Calculated properties

- Dy3GaO6 (Cmc2_1): DFT-r2SCAN highest piezoelectric coupling k² for thickness-longitudinal vibration 0.4 %, highest longitudinal piezoelectric charge constant 2.6 pC/N, largest e_33 over all crystal orientations 0.32 C/m2, largest thin-film transverse piezoelectric coefficient e31,f 0.39 C/m2, maximum longitudinal piezoelectric voltage coefficient 21.4 mV m/N, max. harvester FoM e31,f²/ε 1.3 GPa
- Bi2NiO6Ti (R3): r2SCAN+U magnetization M 0.00 μB per atom
- AcBrF2 (R-3m): r2SCAN+rVV10 highest Γ-point phonon frequency without LO–TO splitting 350 cm⁻¹, frequency of the most intense Raman mode in the 120–400 cm⁻¹ range 157 cm⁻¹, Raman scattering efficiency of the strongest peak in the 120–400 cm⁻¹ range 65.8 10⁻⁹ per cm and steradian, total Raman scattering efficiency in the 120–400 cm⁻¹ range (excluding LO modes) 98.3 10⁻⁹ per cm and steradian, integrated intensity of the strongest Raman peak between 120 and 400 cm⁻¹ relative to the whole spectrum 42 %
- RbScCl2F2 (P4/mmm): DFT-r2SCAN (remark: without LO-TO splitting) highest optical phonon frequency at Γ 427 cm⁻¹
- AsHNiSc (P-6m2): DFT-r2SCAN magnetization M 0.00 μB per atom
- Cl5CsSn2 (I4/mcm): DD-r2SCANH with spin-orbit coupling theoretical E_g 4.79 eV
- In2S3SeTl2 (P-3m1): r2SCAN+rVV10 magnetization M 0.00 μB per atom
- H2NSbSe (Immm): r2SCAN+rVV10 mean atomic volume 16.4 Å³ per atom
- Zr5Ru (P4/mmm): r2SCAN+rVV10 D_calc 7.33 g/cm³, decomposition energy ΔE_d (compound minus competing phases) 47 meV/atom, cohesive energy 6.29 eV atom⁻¹, Fermi-level density of states 0.93 per eV per atom
- sodium aluminum bromide (NaAlBr4) (P2_12_12_1): r2SCAN+rVV10 mean atomic volume 29.9 Å³ per atom
- BaCuScTe3 (Cmcm): DFT-r2SCAN theoretical E_g 0.48 eV
- Sr2PbO4 (I4/mmm): DFT-HSE06 theoretical E_g 2.64 eV; vs measured: Sr2PbO4 (orthorhombic Pbam): band gap 1.75 eV (powder, 300 K, UV-Vis diffuse reflectance)
- LiRh3Tc2 (Amm2): DFT-r2SCAN magnetization M 0.00 μB per atom
- BrK3O (C2/m): DFT-r2SCAN D_calc 2.36 g/cm³, decomposition energy ΔE_d (compound minus competing phases) 46 meV/atom, cohesive energy 2.80 eV atom⁻¹
- Ba2CuH6Li (P4/mmm): DFT-HSE06 formation energy -0.47 eV atom⁻¹
- CsPbCl2F (P4/mmm): DFT-r2SCAN D_calc 4.50 g/cm³, decomposition energy ΔE_d (compound minus competing phases) 47 meV/atom
- Cs3CuTiS4 (P2/c): DFT-r2SCAN formation energy -1.41 eV atom⁻¹
- enargite-type copper selenophosphate: DFT-r2SCAN mean atomic volume 20.4 Å³ per atom; vs measured: volume 20.39 Å³/atom (diffraction)
- barium niobium gallium silicate (Ba3Ga3NbSi2O14) (P321): DFT-r2SCAN (remark: without LO-TO splitting) highest optical phonon frequency at Γ 998 cm⁻¹
- Ni2P (Fm-3m), wavelength: 633, thickness: 10: DFT-PBEsol minimum plasma energy over polarizations 6.72 eV, plasma frequency anisotropy ω_p,mid/ω_p,max along the principal axes 1, R at 633 nm 47 %, plasmonic figure of merit −ε′/ε″ at 633 nm 0.30, lightness in CIE L*a*b* colour space 71, CIELAB red–green component 1
- Cl2HLi (Pmn2_1): r2SCANh mean atomic volume 17.1 Å³ per atom
- CsHg2 (Imma): r2SCAN+rVV10 solar absorption efficiency of a flat surface 60 %, plasmonic figure of merit −ε′/ε″ at 1064 nm 0.26, R at 1064 nm 50 %, daylight transmittance at a film thickness of 10 nm 53 %, variation of reflectance R with polarisation at 1064 nm 18 points
- HoOSbZn (P4/nmm): DFT-r2SCAN D_calc 7.94 g/cm³
- potassium tetrahydridozincate (K2ZnH4) (F-43m): r2SCAN+rVV10 formation energy -0.18 eV atom⁻¹
- ClCs2F5Pb2 (Imm2): r2SCAN+rVV10 mean atomic volume 23.9 Å³ per atom
- Ba2TlBi (Fm-3m): DFT-r2SCAN D_calc 7.26 g/cm³, decomposition energy ΔE_d (compound minus competing phases) 188 meV/atom, cohesive energy 2.85 eV atom⁻¹, Fermi-level density of states 0.87 per eV per atom
- B2Ca3Ni7 (R-3m): DFT-r2SCAN solar absorption efficiency of a flat surface 40 %, plasmonic figure of merit −ε′/ε″ at 633 nm 0.39, R at 633 nm 58 %, daylight transmittance at a film thickness of 10 nm 32 %, variation of reflectance R with polarisation at 633 nm 4 points
- CsLaSe2 (R-3m): r2SCAN+rVV10 D_calc 4.99 g/cm³, decomposition energy ΔE_d (compound minus competing phases) -126 meV/atom, cohesive energy 4.70 eV atom⁻¹
- Pd6SbTe2 (I4mm): DFT-r2SCAN solar absorption efficiency of a flat surface 38 %, plasmonic figure of merit −ε′/ε″ at 800 nm 0.37, R at 800 nm 64 %, daylight transmittance at a film thickness of 10 nm 33 %, variation of reflectance R with polarisation at 800 nm 4 points, plasma frequency anisotropy ω_p,mid/ω_p,max along the principal axes 1
- C3OTh3Y (Pm-3m): DFT-r2SCAN magnetization M 0.00 μB per atom
- O8Pb2Si2Th (R-3m): DFT-HSE06 theoretical E_g 5.17 eV
- HfLi2N2 (P-3m1), temperature: 300, carriers: holes, doping: 19: DFT-r2SCAN AMSET hole mobility along the second-best axis at 300 K 136 cm² V⁻¹ s⁻¹, POP share of the total hole scattering rate at 300 K (pure crystal) 93 %, AMSET-calculated mobility at 300 K for a hole concentration of 10¹⁹ cm⁻³ 87 cm² V⁻¹ s⁻¹, hole conductivity σ_p from AMSET (10¹⁹ holes/cm³, 300 K) 140 S/cm, peak p-type ZT at 300 K with an assumed lattice thermal conductivity 0.33, hole deformation potential 3.0 eV